We ran PBE on tetragonal BaSrHf₂O₆ (space group P4/mmm, #123) (-1% uniaxial strain along [001]) (remark: doubtful) and found that its mh* (harmonic average over directions) is 1.211 m_e. We ran Stillinger-Weber (force field) on Cd4Te3Se (space group P-43m) (-1.5% biaxial strain in the (111) plane) and found that its volume per atom is 31.7 Å³/atom. We ran GFN1-xTB (tight binding) on monoclinic NbMoS₄ (space group Cm, #8) (remark: doubtful: it relaxed to a cell whose proportions differ from the given one's by over 8%; without LO-TO splitting) and found that its maximum zone-center phonon frequency (no LO-TO splitting) is 376 cm⁻¹. When rhombohedral CdTi₂SnO₆ (space group R3, #146) (+3.6% shear strain between [0001] and [11-20]) is calculated with PBEsol, the average nearest-neighbour interatomic distance is 1.960 Å, the minimum first-shell coordination distance d_min of Ti is 1.880 Å and the distance from Ti to its farthest first-shell neighbor is 2.106 Å. When CuCr2Se2O10 (space group C2/m) is calculated with r²SCAN, the largest single-site spin moment (m_max) is 2.600 Bohr magnetons. We ran PBEsol on orthorhombic Sc₂O₃ (space group Pbcn, #60) and found that its CBM effective mass is 1.38 m_e. We ran PET-OMat-S (machine-learned potential) on tetragonal HfSn₃O₈ (space group P4̄m2, #115) (at 4 GPa) and found that its volume per atom is 11.5 Å³/atom. We ran HSE06 on Li3TaSe2Te2 (space group Cc) and found that its calculated energy gap is 2.78 eV. We ran r²SCAN on orthorhombic ZrW₃Si₄ (space group Pmm2, #25) and found that its average DOS within approximately ±0.2 eV of the Fermi level is 0.383 states/eV per atom. When trigonal ordered GaSe₀.₅S₀.₅ (space group P3m1, #156) is calculated with PBE+D3(BJ), the volume per atom is 22.9 Å³/atom. We ran PBEsol on A15 Ta₃Au (space group Pm3̄n, #223) (+3% biaxial strain in the (110) plane) and found that its theoretical density is 17.20 g/cm3, its average nearest-neighbour interatomic distance is 2.675 Å, its minimum first-shell coordination distance d_min of Au is 2.871 Å, its distance from Au to its farthest first-shell neighbor is 2.962 Å and its perpendicular strain ε⊥ along the (110) normal is -2.923 %. We ran r²SCAN on cubic MgLi₂ (space group Fd3̄m, #227) (+2% biaxial strain in the (001) plane, other dimensions held) and found that its lowest optical phonon frequency at Γ (imaginary shown as negative) is 37.83 cm⁻¹. We ran PBE on CrTiN2 (space group P63/mmc) and found that its largest single-site spin moment (m_max) is 1.760 Bohr magnetons. When monoclinic ordered Ge₀.₅Si₀.₅O₂ (space group C2, #5) (+0.75% biaxial strain in the (001) plane) is calculated with rigid-ion Morse (force field), the volume per atom is 18.0 Å³/atom. When SnSi4CGe4 (space group R3m) (at 3 GPa) is calculated with PET-OMAD-S (machine-learned potential), the volume per atom is 19.4 Å³/atom. When orthorhombic Na₆Cl₅Br (space group Cmmm, #65) is calculated with SevenNet-l3i5 (machine-learned potential), the volume per atom is 23.8 Å³/atom. When hexagonal Sc₆NiTe₂ (space group P6̄2m, #189) (-2.4% uniaxial strain along [11-20]) is calculated with PET-OMat-S (machine-learned potential), the volume per atom is 21.6 Å³/atom. Experiment gives MgSO4 (Cmcm) a volume of 10.96 Å³/atom (4 K, diffraction). We ran SevenNet-0 (machine-learned potential) on MgSO4 (space group Cmcm) and found that its volume per atom is 12.4 Å³/atom. When FeCoNi (space group Amm2) is calculated with PBEsol, the average DOS within approximately ±0.2 eV of the Fermi level is 0.933 states/eV per atom, the DOS spin polarization near EF is -54.79 % and the largest single-site spin moment (m_max) is 2.382 Bohr magnetons. We ran MACE-MPA-0 (machine-learned potential) on trigonal InBSb₂ (space group P3m1, #156) and found that its formation enthalpy is 0.32 eV/atom. We ran BLYP on monoclinic HfWO₄ (space group Pc, #7) (+4.5% shear strain between [001] and [010]) (remark: doubtful: the average over energy may be far from the value at the Fermi level itself, and can even change the other way) and found that its average DOS within approximately ±0.4 eV of the Fermi level is 0.354 states/eV per atom. We ran r²SCAN on rhombohedral ordered Cd₀.₅Zn₀.₅Te (space group R3m, #160) and found that its volume per atom is 31.9 Å³/atom. When rhombohedral InGa₂Al₂N₅ (space group R3m, #160) (+1.5% uniaxial strain along [1-100]) is calculated with PBEsol, the CBM effective mass is 0.18 m_e. When orthorhombic PdNiGe (space group Pmn2₁, #31) is calculated with PET-OMat-S (machine-learned potential) (remark: doubtful: it relaxed to a cell whose proportions differ from the given one's by over 8%), the formation enthalpy is -0.34 eV/atom. When trigonal CrTiTaN₃ (space group P3̄m1, #164) is calculated with WC, the calculated energy gap is 0.00 eV. We ran PET-OMat-S (machine-learned potential) on trigonal AuAgSn₂ (space group P3̄m1, #164) and found that its formation enthalpy is -0.12 eV/atom. When orthorhombic HfVTi₂O₈ (space group Pmm2, #25) is calculated with r²SCAN, the volume per atom is 10.0 Å³/atom. Experiment gives Ni (Fm-3m) a band gap of 0 eV (a metal, no gap). When Ni (spins alternating (001) planes) is calculated with WC, the calculated energy gap is 0.00 eV. When ZrO2 (monoclinic, P21/c) at ambient pressure is measured, the smallest direct gap is 5.3 eV (electron energy loss spectroscopy). We ran GW (G₀W₀@LDA) on cubic ZrO₂ (space group Fm3̄m, #225) (at 3 GPa) and found that its calculated minimum vertical band gap is 5.415 eV. We ran PBEsol on Pb2SnGe (space group P-4m2) and found that its average DOS within approximately ±0.2 eV of the Fermi level is 0.203 states/eV per atom and its Fermi-surface average of vF is 6.899 10⁵ m/s. When PtAl2 (Fm-3m) is measured, the volume is 17.20 Å³/atom (diffraction). When fluorite-type PtAl₂ is calculated with PET-OMat-S (machine-learned potential), the volume per atom is 17.6 Å³/atom. When GeSi3O8 (space group Cmmm) (-1.5% uniaxial strain along [010]) is calculated with PBE, the lattice parameter a is 6.036 Å, the unit cell dimension b is 6.007 Å, the c is 5.524 Å, the theoretical density is 4.724 g/cm3, the average nearest-neighbour interatomic distance is 1.793 Å and the minimum first-shell coordination distance d_min of Si is 1.779 Å.